Computed values

Ta₂Ti₃N₄ in C2/m, monoclinic, external pressure of 4 GPa by HSE06 → density of states within about 0.2 eV of the Fermi energy 0.207 states/eV per atom
PtNiCoTa in F4̄3m, cubic by HSE12s → density of states within about 0.2 eV of the Fermi energy 0.487 states/eV per atom, average Fermi velocity 3.322 10⁵ m/s
SnIn2Se2Te2 in I-4m2 by OFR2 → density of states within about 0.2 eV of the Fermi energy 0.305 states/eV per atom
Ti5IrGa2 in I4/mmm by HSE06 → density of states within about 0.2 eV of the Fermi energy 0.444 states/eV per atom, G_VRH 74.60 GPa, Young's modulus (Voigt–Reuss–Hill average) 192.9 GPa, C11 263.3 GPa, C12 100.1 GPa, C13 121.1 GPa
LiGa3 in Cmmm, on the lattice of ZnGa3 by r²SCAN-L → density of states within about 0.2 eV of the Fermi energy 0.334 states/eV per atom, average Fermi velocity 11.65 10⁵ m/s
Al₅W₂Ta in P4/mmm, tetragonal by HSE12s → density of states within about 0.2 eV of the Fermi energy 0.422 states/eV per atom
CuEuAs in P4/nmm, tetragonal by BEEF-vdW → density of states within about 0.2 eV of the Fermi energy 0.896 states/eV per atom, spin polarization near the Fermi level 93.76 %, maximum spin magnetic moment on a single atom 6.607 Bohr magnetons [experiment: CuEuAs (P63/mmc): ordered moment = 6.95 μB (for Eu, at 1.5 K, by neutron diffraction, on a powder)]
Pd2HfGe2 in I4/mmm by LDA → density of states within about 0.2 eV of the Fermi energy 0.510 states/eV per atom
Al₄Pd₅Y in P4/mmm, tetragonal, using the ScPd₅Al₄ cell parameters by HSE06 (remark: doubtful) → density of states within about 0.2 eV of the Fermi energy 0.300 states/eV per atom
inverse Heusler Ti2FeGa in F-43m, +2.4% uniaxial strain along [111], other dimensions held by r²SCAN → density of states within about 0.2 eV of the Fermi energy 1.643 states/eV per atom, average Fermi velocity 1.454 10⁵ m/s, total energy per atom referenced to zero strain 3.965 meV per atom, uniaxial stress (tension positive) 4.369 GPa
ScGa2 in Cmcm by AM05 → density of states within about 0.2 eV of the Fermi energy 0.593 states/eV per atom
HfAg3 in P4/nmm by OFR2 → density of states within about 0.2 eV of the Fermi energy 0.435 states/eV per atom